Formula; Space group; System; Theory; Volume [Å³ per atom]; experiment
In; #221; -; DFT-PBE; 29.6; In (I4/mmm): volume 26.14 Å³/atom (diffraction)
ordered Ge₀.₆₂₅Si₀.₃₇₅; #156; -; GFN1-xTB (tight binding); 23.4; -
Ru₂CoNiSi₈; #160; -; MACE-MPA-0 (machine-learned potential); 14.2; -
WMo; P2/m; +3% biaxial strain in the (001) plane; DFT-PBEsol; 16.1; -
ordered In₁.₅Al₀.₅O₃; #146; under biaxial strain of +1.6% in the (0001) plane; SevenNet-l3i5 (machine-learned potential); 12.2; -
MgH2SO5; C2/c; -; SevenNet-l3i5 (machine-learned potential); 10.3; volume 9.89 Å³/atom (diffraction)
Ge2Ga2S5; P-3m1; -; rev-vdW-DF2; 19.3; -
Mg₆S₅Se; #156; -; DFT-PBEsol; 23.1; -